Calculated properties

lanthanum phosphate (LaPO₄) in P2₁/c was studied in r2SCAN+rVV10, where its atomic volume equals 12.7 A^3/atom. In the lab, LaPO4 (P21/c) shows a volume of 12.74 Å³/atom (diffraction).
CrB-type HfPt was studied in HSEsol, where its atomic volume equals 18.2 A^3/atom. Experiment gives HfPt (Pm-3m) a volume of 16.85 Å³/atom (diffraction).
Ru₂Ge₃ in P-4c2 was studied in OFR2, where its atomic volume equals 15.1 A^3/atom. Measurements on Ru2Ge3 (P-4c2) find a volume of 14.76 Å³/atom (diffraction).
Within revPBE+D3, Cu₃CdTi₄O₁₂ in Im-3 is found to have an atomic volume of 10.1 A^3/atom. Experiment gives it a volume of 10.09 Å³/atom (diffraction).
α-lithium iodate was studied in LDA, where its atomic volume equals 12.0 A^3/atom. In the lab, it shows a volume of 13.44 Å³/atom (diffraction).
Within BEEF-vdW, K3CdB5O10 in P21/c is found to have an atomic volume of 14.8 A^3/atom. Experiment gives it a volume of 13.75 Å³/atom (296 K, diffraction).
silicon tetraiodide (SiI₄) in Pa-3 was studied in r2SCAN-L, where its atomic volume equals 45.8 A^3/atom. As measured, it has a volume of 42.98 Å³/atom (diffraction).
Within r2SCAN+D4, Sc5Sn3 in P63/mcm is found to have an atomic volume of 23.2 A^3/atom. When Sc5Sn3 (P63/mcm) is measured, the volume is 22.85 Å³/atom (diffraction).
Within revPBE+D3, zinc blende cadmium sulphide in F-43m is found to have an atomic volume of 24.8 A^3/atom. Measurements on it find a volume of 24.81 Å³/atom (diffraction).
W₅B₂₁ in P6₃/m was studied in SCAN, where its atomic volume equals 8.4 A^3/atom.
Within r2SCANh, copper diphosphide (CuP₂) in P2₁/c is found to have an atomic volume of 16.0 A^3/atom. When it is measured, the volume is 16.14 Å³/atom (diffraction).
Ba₂GdInTe₅ in Cmc2₁ was studied in vdW-DF2, where its atomic volume equals 40.7 A^3/atom. In the lab, it shows a volume of 35.32 Å³/atom (153 K, diffraction).
Within B3LYP, Mn₃B₄ in Immm is found to have an atomic volume of 8.5 A^3/atom. Experimentally, it has a volume of 8.24 Å³/atom (diffraction).
BaMn₂Sb₂ in I4/mmm was studied in SCAN, where its atomic volume equals 27.6 A^3/atom.
Na₃VB₆O₁₃ in P2₁2₁2₁ was studied in PBE (remark: it relaxed far from the starting structure), where its atomic volume equals 11.2 A^3/atom. In experiments on it, the volume is 10.77 Å³/atom (273 K, diffraction).
Within PET-MAD (a learned potential that was trained on r2SCAN), at its own relaxed structure and not DFT's, Sc₅Ga₃ in P6₃/mcm is found to have an atomic volume of 21.2 A^3/atom.